3R-MoSe2 [R3m], sheet, 4 layers
functional: PBE+D3(BJ)
mean nearest-neighbour (NN) spacing: 2.529 angstrom
height difference Δz between the highest and lowest atoms: 22.40 angstrom
mean interlayer d-spacing: 6.348 angstrom

MoNbN₂ [#25]
functional: PBEsol
D(E) averaged from about 0.4 eV below to about 0.4 eV above E_F: 0.388 states/eV per atom

GaAl2BN4 [Aem2]
functional: LDA
remark: doubtful: it includes the strain energy of another functional's geometry
formation energy from the elements: -1.23 eV/atom

ordered Mg₀.₅Zn₀.₅Se [#186], (101̄0) face, d_slab = 7.2 Å
functional: LDA
remark: doubtful: it includes the strain energy of another functional's geometry
surface energy per unit area: 0.62 J m-2

In5P4As [Imm2], (100) surface, 8.5 Å film
functional: PBE0@PBE
theoretical direct gap E_g,dir: 2.286 eV

Si₃Ge₂Sn [#156], As dopant on a Ge site (AsGe) (next to 3 Ge and 1 Si), substituted fraction x = 1/8
functional: PBEsol
a-axis length: 4.060 angstrom
c: 9.785 angstrom
average distance from the dopant site to its 4 nearest neighbors: 2.498 angstrom
ΔV/V (per-atom volumes): 0.219 %

Sc2GaN3 [P-3m1]
functional: GLLB-SC
theoretical direct gap E_g,dir: 3.428 eV

gamma-SnF₂, (001) face, d_slab = 10.3 Å
functional: LDA
remark: doubtful: it includes the strain energy of another functional's geometry
surface energy per unit area: 0.39 J m-2

NiMo [#123], (110) face, d_slab = 5.5 Å
functional: PBEsol
electron work function: 4.34 eV

IrTe₂ [#12], (001) face, d_slab = 9.0 Å
functional: optB88-vdW
electron work function: 4.58 eV
measured: IrTe2 (P-3m1): work function 5.3 eV (single crystal, (001) face, 298 K, photoemission secondary-electron edge)

MoZr₂HfB₈ [#47], Ta dopant on a Zr site (TaZr) (site 2 of 2), dopant: Ta, 25%
functional: PBEsol
D(E) averaged from about 0.4 eV below to about 0.4 eV above E_F: 0.256 states/eV per atom

NiCo [#227], (001) face, d_slab = 3.5 Å
functional: rev-vdW-DF2
magnetic moment: 1.26 μB per atom

Sn₂RbKO₃ [#166]
functional: PBEsol
crystal density: 4.403 g/cm^3
mean nearest-neighbour (NN) spacing: 2.324 angstrom
a-axis length: 6.048 angstrom
c: 14.64 angstrom
mean separation ⟨d⟩ between rubidium and its 6 closest neighbors: 3.001 angstrom
mean separation ⟨d⟩ between potassium and its 6 closest neighbors: 3.024 angstrom

W₂NbS₅Se [#8]
functional: PBE+D3(BJ)
mean interlayer d-spacing: 5.995 angstrom

ordered Hg₀.₅Zn₀.₅F₂ [#65], (100) face, d_slab = 14.0 Å
functional: PBEsol+D3(BJ)
surface energy per unit area: 0.65 J m-2

ordered Rb₀.₅K₀.₅TcO₄ [#82]
functional: PBEsol
orientationally averaged electronic relative permittivity ε_r,∞: 2.777
long-wavelength refractive index n_∞ averaged over polarisation directions: 1.667
double refraction (n_e − n_o): 0.037

nitratine (NaNO₃) [#167], Hg dopant on a Na site (HgNa), substituted fraction x = 1/8
functional: PBE
substitution energy: 4.22 eV

ordered In₀.₅Ga₀.₅Bi [#115], (001) face, d_slab = 14.4 Å
functional: PBEsol
surface energy per unit area: 0.30 J m-2

Cu₂Ni [#12], (100) face, d_slab = 15.2 Å
functional: EAM (force field)
surface energy per unit area: 2.59 J m-2

Sc4AlGaN6 [Cmmm]
functional: PET-OMat-S (machine-learned potential)
formation energy from the elements: -1.45 eV/atom

scheelite-type HfSiO₄, (001) face, d_slab = 7.9 Å
functional: RPBE
VBM depth below vacuum: 7.19 eV

Zn₂PBr [#156], sheet, 1L
functional: LDA
theoretical direct gap E_g,dir: 0.199 eV

Mo [Im-3m], W substituting for Mo, 6.25% W
functional: r2SCAN
a-axis length: 3.151 angstrom
average distance from the dopant site to its 8 nearest neighbors: 2.731 angstrom
ΔV/V (per-atom volumes): -0.028 %

Zr₂HfSiO₈ [#82], Al dopant on a Si site (AlSi), substituted fraction x = 1/4
functional: MACE-MPA-0 (machine-learned potential)
substitution energy: 1.26 eV

VNb₂C₃ [#71]
functional: PET-MAD-S 1.6 (machine-learned potential)
bulk modulus K: 253 GPa

NbBiSn₂O₆ [#146], sheet, 1L
functional: r2SCAN+rVV10
cleavage energy: 0.25 J m-2

ordered W₀.₇₅Mo₀.₂₅S₂ [#25], neutral interstitial Li (Liᵢ), 24-atom supercell, elemental reference states
functional: r2SCAN
remark: doubtful: it includes the strain energy of another functional's geometry
defect formation enthalpy ΔH_f: -0.27 eV

ordered Zr₀.₅Ti₀.₅PtSe₂Te₂, sheet
functional: PBEsol
ΔE_mix vs. isostructural 2D TiPtSe₂Te₂ and 2D ZrPtSe₂Te₂: 3.446 meV/atom

Ti2CN [R-3m]
functional: PBEsol
D(E) averaged from about 0.2 eV below to about 0.2 eV above E_F: 0.338 states/eV per atom
average Fermi velocity: 5.901 10⁵ m/s

YCl [#166], sheet, 1L
functional: r2SCAN+rVV10
D(E) averaged from about 0.2 eV below to about 0.2 eV above E_F: 1.797 states/eV per atom

NiCo₂RuSi₈ [#10]
functional: r2SCAN
D(E) averaged from about 0.4 eV below to about 0.4 eV above E_F: 0.308 states/eV per atom

Ba₃Si₆N₂O₁₂ [#147]
functional: MACE-MPA-0+D3(BJ) (machine-learned potential)
formation energy from the elements: -2.92 eV/atom